First-principles data

formula & space group & system & method & volume [Å³ per atom] & measured \\
\hline
cubic PbNi$_{4}$LuB & F$\bar{4}$3m, #216 & - & r²SCAN & 15 & - \\
hexagonal strontium zinc oxysulfide (SrZnOS) & P6$_{3}$mc, #186 & - & r²SCAN & 19 & - \\
Ta2Ni2BP & Pmc21 & - & PBE & 12 & - \\
monoclinic V$_{3}$Sc$_{2}$Si$_{4}$ & P2$_{1}$/c, #14 & - & r²SCAN & 15 & - \\
cubic Ru$_{4}$ThSb$_{12}$ & Im$\bar{3}$, #204 & - & r²SCAN & 24 & - \\
trigonal VAlLiF$_{6}$ & P$\bar{3}$1c, #163 & - & r2SCAN+U & 10 & - \\
trigonal zinc tetrafluoroberyllate (ZnBeF$_{4}$) & P3$_{1}$21, #152 & - & PBE & 15 & - \\
Lu2BiO2F5 & Imm2 & - & HSE06 & 13 & - \\
tetragonal gadolinium sesquisulfide (Gd$_{2}$S$_{3}$) & P$\bar{4}$m2, #115 & - & PBE & 23 & Gd2S3 (Pnma): volume = 22.06 Å³/atom (293 K, diffraction) \\
hexagonal Zr$_{3}$B$_{2}$ & P6$_{3}$/mmc, #194 & - & r²SCAN & 16 & - \\
orthorhombic Ti$_{3}$SrBa$_{2}$O$_{9}$ & Cmc2$_{1}$, #36 & - & r²SCAN & 13 & - \\
orthorhombic Ga$_{2}$Rh$_{5}$As & Pbam, #55 & - & r²SCAN & 14 & - \\
orthorhombic Ag$_{2}$Na$_{2}$SiS$_{4}$ & Fddd, #70 & - & r2SCAN+rVV10 & 22 & - \\
orthorhombic ferric oxyhydroxide (FeO$_{2}$H) & Pnnm, #58 & - & PBE & 8 & FeO2H (Cmc21): volume = 9.31 Å³/atom (diffraction) \\
CsNaAg4Te3 & P4/mmm & - & r2SCAN+rVV10 & 27 & - \\
trigonal ScPb$_{2}$CsO$_{6}$ & P$\bar{3}$1m, #162 & - & r2SCAN+rVV10 & 20 & - \\
trigonal Mn$_{3}$TeCl$_{4}$ & P3m1, #156 & - & r2SCAN+U+rVV10 & 24 & - \\
majindeite (Mo$_{3}$Mg$_{2}$O$_{8}$) & - & - & r2SCAN+U & 11 & volume = 10.93 Å³/atom (293 K, diffraction) \\
orthorhombic ScLiSiO$_{4}$ & Pnma, #62 & - & HSE06 & 11 & volume = 10.70 Å³/atom (diffraction) \\
hexagonal Mo$_{4}$VB$_{14}$ & P$\bar{6}$m2, #187 & - & PBE & 8 & - \\
hexagonal AlSrSbTe$_{4}$ & P6$_{3}$mc, #186 & - & r²SCAN & 36 & - \\
rhombohedral Au$_{3}$TlSe$_{2}$ & R$\bar{3}$m, #166 & - & r2SCAN+rVV10 & 29 & - \\
La4Y7Mg7Zn2 & P4mm & no spin & r²SCAN & 28 & - \\
rhombohedral Al$_{2}$BiNaO$_{6}$ & R3, #146 & - & r²SCAN & 11 & - \\